DFT results

r2SCAN+rVV10 run on KBaBi in P63/mmc finished: calculated min. direct gap = 0.37 eV
HSE06 run on AlBeCuTe3 in I-42d finished: calculated min. direct gap = 2.35 eV, calculated band-gap energy (incl. SOC) = 2.09 eV
HSE06 run on KY(SeO3)2 in Pnma finished: calculated min. direct gap = 5.71 eV
HSE06 run on ZnNH in Pca21 finished: calculated min. direct gap = 1.95 eV
r2SCAN run on PbICl in Pnma finished: calculated min. direct gap = 3.16 eV
HSE06 run on Mn2KSbSe in Cmcm finished: calculated min. direct gap = 1.96 eV
HSE06 run on TiGeTe4 in Cmc21 finished: calculated min. direct gap = 0.87 eV
HSE06 run on Sr2ScO3Cl in I4mm finished: calculated min. direct gap = 5.63 eV
HSE06 run on WO2Cl2 in Fmm2 finished: calculated min. direct gap = 3.56 eV; vs expt.: WO2Cl2 (Cc): band gap 2.8 eV (UV-vis diffuse reflectance)
HSE06 run on SnSrN2 in P63/mmc finished: calculated min. direct gap = 2.07 eV
HSE06 run on WOSeCl6 in C2 finished: calculated min. direct gap = 1.24 eV
r2SCAN+rVV10 run on NaGeAs in P63mc finished: calculated min. direct gap = 1.02 eV
HSE06 run on orthorhombic WBi2O6 in Pca21 finished: calculated min. direct gap = 3.36 eV, calculated band-gap energy (incl. SOC) = 3.34 eV
PBEsol run on Ge4Ir4Sb2S7 in Cmc21 finished: calculated min. direct gap = 1.34 eV
HSE06 run on InAlO3 in P63/mmc finished: calculated min. direct gap = 4.44 eV
HSE06 run on La4O5Se in P-3m1 finished: calculated min. direct gap = 3.60 eV
HSE06 run on Rb2TeI2Cl4 in I4/m finished: calculated min. direct gap = 2.80 eV
PBEsol run on Na2BeC2N4 in Pn-3m finished: calculated min. direct gap = 1.94 eV
HSE06 run on GaBaH5 in R32 finished: calculated min. direct gap = 4.03 eV
HSE06 run on Zn5SbTe3Br in P1 finished: calculated min. direct gap = 2.04 eV
r2SCAN run on NbMg3O4N in P1 finished: calculated min. direct gap = 3.06 eV
HSE06 run on SrZnO2 in Pnma finished: calculated min. direct gap = 3.85 eV, crystallographic density Dx = 5.56 g/cm^3, E_hull (compound itself excluded from the hull) = 0 meV/atom; vs expt.: SrZnO2 (Pnma): band gap 3.95 eV (nanostructure, optical absorption edge)
HSE06 run on RhAlO3 in R3m finished: calculated min. direct gap = 3.89 eV
r2SCAN run on beta-LaSc3B4O12 finished: calculated min. direct gap = 4.89 eV